DFT results

## BiFS (P3m1)
DD-r2SCANH+SOC results
computed lowest direct band-gap energy E_dir: 1.789 eV

## HfS6Ti2 (R-3), on the lattice of HfZr2S6
HSE06+D3 results
computed lowest direct band-gap energy E_dir: 1.655 eV

## FrLaS2 (P63/mmc)
SCAN+rVV10 results
computed lowest direct band-gap energy E_dir: 2.993 eV

## GeSn (C2/m), at 6 GPa
mBEEF results
remark: doubtful: the gap is so narrow that the bands may be crossed or inverted
computed lowest direct band-gap energy E_dir: 0.107 eV

## Ag2MgTe2 (P-3m1)
AM05 results
computed lowest direct band-gap energy E_dir: 0.629 eV

## Li2AuInCl6 (R3)
rSCAN results
computed lowest direct band-gap energy E_dir: 2.465 eV

## YNbS4 (P2/c), on the lattice of LaNbS4
HSE06 hybrid DFT results
computed lowest direct band-gap energy E_dir: 1.797 eV

## SbTaO4 (I41/a)
r2SCAN meta-GGA results
computed lowest direct band-gap energy E_dir: 2.952 eV
measured: SbTaO4 (Pna21): band gap 3.7 eV (powder, diffuse reflectance)